According to DFT (r2SCAN), Zn7Se4S2Te (#8) has a volume of 22.5 A^3/atom.

At the DFT (LDA) level, AuPAs (#156) shows a volume of 17.2 A^3/atom.

At the DFT (PBEsol) level, AgCuBr6 (R-3) shows a volume of 25.8 A^3/atom.

As measured, ZrTe (P-6m2) has a volume of 23.68 Å³/atom (diffraction). At the DFT (PBEsol) level, WC-type zirconium monotelluride shows a volume of 23.3 A^3/atom.

Measurements on PtBi2 (Pa-3) find a volume of 25.09 Å³/atom (diffraction). According to hybrid DFT (HSE06), pyrite-type platinum dibismuthide (#205) has a volume of 25.4 A^3/atom.

According to MS0, MgPd2 (#227) has a volume of 16.5 A^3/atom.

In the lab, SrSnO3 (Pnma) shows a volume of 13.13 Å³/atom (diffraction). According to DFT (PBEsol), strontium stannate (#12) has a volume of 15.0 A^3/atom.

Measurements on unstrained BaAu2P4 (Fddd) find a volume of 22.54 Å³/atom (293 K, diffraction). At the hybrid DFT (HSE06) level, BaAu2P4 (#70) ((010) biaxial strain, ε = +1%) shows a volume of 23.6 A^3/atom.

According to DFT (r2SCAN), BaSr2Pb3S6 (#12) has a volume of 28.2 A^3/atom.

At the DFT (PBEsol) level, KNa2VSe4 (#121) shows a volume of 28.6 A^3/atom.

At the hybrid DFT (HSE06) level, CdN6 (#5) shows a volume of 15.7 A^3/atom.

According to DFT (PBEsol), LaHfTaO6 (#102) has a volume of 13.7 A^3/atom.

At the r²SCAN+D3(BJ) level, CuGa3P2Te2 (#115) shows a volume of 23.3 A^3/atom.

When unstrained Ti3Pt (Pm-3n) is measured, the volume is 15.91 Å³/atom (diffraction). According to HSEsol+SOC, Cr3Si-type Ti3Pt ((111) biaxial strain, ε = -2%) has a volume of 15.1 A^3/atom.

According to hybrid DFT (HSE06), ScTaAg8 (#83) has a volume of 17.6 A^3/atom.

According to PET-MAD-S 1.6 (machine-learned potential), Ga3AlSb2As2 (#25) has a volume of 25.8 A^3/atom.

In experiments on Ba2SiO4 (Pnma), the volume is 15.84 Å³/atom (diffraction). At the DFT (LDA) level, barium orthosilicate (#70) shows a volume of 16.6 A^3/atom.

In the lab, ZnSe (F-43m) shows a volume of 22.55 Å³/atom (diffraction). According to r²SCAN+D3(BJ), ZnSe (Cm) has a volume of 22.4 A^3/atom.

At the DFT (LDA) level, GaAlAs2 (P3m1) (+0.5% biaxial strain in the (0001) plane) shows a volume of 22.4 A^3/atom.

At the r²SCAN+rVV10 level, Sr3Mn2O8 (#166) shows a volume of 13.5 A^3/atom.

According to DFT (LDA), CdZnSeTe (#160) has a volume of 26.8 A^3/atom.

According to DFT (PBEsol), Ba2NiLi (#160) has a volume of 34.2 A^3/atom.

At the DFT (PBEsol) level, zinc-blende beryllium telluride ((110) biaxial strain, ε = -1.2%) shows a volume of 21.6 A^3/atom.

When SO2 (Aea2) is measured, the volume is 18.45 Å³/atom (143 K, diffraction). At the HSE06+D3(BJ) level, sulphur dioxide (#41) shows a volume of 18.1 A^3/atom.